CuInSe₂ (R3m), Ga atom occupying an In lattice site, 1 in 7 | r2SCAN | density of states within about 0.4 eV of the Fermi level 0.118 states/eV per atom
cubic BAs (F-43m), neutral As interstitial, 32-atom cell | PBE+D3(BJ) | computed gap between filled and empty levels 0.000 eV
LaYO3, (010) film, about 8 Å thick (on the ordered crystal's own axes), with Sc for the outermost La | LDA | electron affinity 2.43 eV
Mo₃S₃Te₅W (P1), Cl atom occupying a S lattice site (site 3 of 3), 1 in 6 | r²SCAN+rVV10 | lattice constant a 3.405 Å | lattice constant b 5.866 Å | lattice constant c 14.11 Å | mean distance from the doped site to its 3 nearest neighbours 2.498 Å | change in volume per atom 0.365 %
MgZn2O3 (P3m1), (11-20) surface, 9.7 Å film | PBE+D3(BJ) (remark: doubtful: it includes the strain energy of another functional's geometry) | surface energy 1.43 J/m²
Co2Cu (I4/mmm) | MEAM (force field) | elastic constant C44 79.24 GPa | Poisson's ratio (Hill average) 0.318 | longitudinal speed of sound in a polycrystal 5.643 km/s | transverse speed of sound in a polycrystal 2.917 km/s | elastic Debye temperature 431.6 K
MoSSe (Imm2), freestanding sheet, 1 layer | PBE+D3(BJ) | electron affinity 3.95 eV
B27 SiTi, (100) facet, 9.7 Å film | PBEsol | mean distance to the nearest neighbour 2.442 Å | distance between the film's outermost nuclei 8.071 Å | shortest distance between two atoms 2.368 Å
Au₂Cu₅ (C2/m) | PBEsol | formation energy 0.00 eV per atom
rutile O₂Ti (P4₂/mnm), (110) facet, 6.5 Å film | PBE+U | electron affinity 4.54 eV [expt.: O2Ti (rutile, P42/mnm): electron affinity = 4 eV]
W2MoS3Se3 (Cm) | PET-OMat-S+D3(BJ) (machine-learned potential) | lowest optical phonon at the zone centre (negative if imaginary) 97.20 cm⁻¹
Fe₂N (Pbcn) | PET-OMat-S (machine-learned potential) | volume 9.2 Å³ per atom [expt.: Fe2N (P-31m): volume = 9.75 Å³/atom (diffraction)]